Calculated properties

When CdInAlO4 (Imma, no. 74) (ε_biax = +2.4% in the (001) plane, all other strains zero) is calculated with PBE, the calculated Eg^dir is 1.168 eV.
When Pb3S2Se (P-3m1) (-0.8% biaxial strain in the (0001) plane) is calculated with PBE (remark: doubtful: the gap is so narrow that the bands may be crossed or inverted), the calculated Eg^dir is 0.152 eV.
We ran B3LYP on HgPb3STe3 (Pmm2) and found that its calculated Eg^dir is 1.358 eV.
We ran HSE06@PBE on Lu2CdS4 thiospinel ((001)-plane biaxial strain: +0.8%) and found that its calculated Eg^dir is 2.150 eV. In the lab, unstrained Lu2CdS4 (Fd-3m) shows a band gap of 2.5 eV (powder, 300 K, optical).
We ran GW (G₀W₀@PBE) on B2AlP3 (Imm2, no. 44) and found that its calculated Eg^dir is 1.409 eV.
We ran PBEsol on WZ indium(III) phosphide (-1% axial strain in the [0001] direction) and found that its calculated Eg^dir is 0.639 eV. As measured, InP (P63mc) has a band gap of 1.42 eV (nanostructure, 300 K, photoluminescence).
When Sn3GeO4 (Cm, no. 8) (P = 1 GPa) is calculated with LDA, the calculated Eg^dir is 1.558 eV.
When ScCdInO4 (R3m) is calculated with PBE, the calculated Eg^dir is 1.385 eV.
We ran HSE06 on a 2D form of cadmium(II) chloride and found that its calculated Eg^dir is 5.260 eV.
When InAl3P2As2 (Pmm2, no. 25) (ε_biax = +3% in the (010) plane, all other strains zero) is calculated with PBE0@PBE, the calculated Eg^dir is 2.606 eV.
We ran LAK on PbHfO2S (P4/mmm, no. 123) and found that its calculated Eg^dir is 2.250 eV.
We ran GW (G₀W₀@PBE) on orthorhombic sodium hydroxide (-1.5% axial strain in the [100] direction) and found that its calculated Eg^dir is 5.670 eV.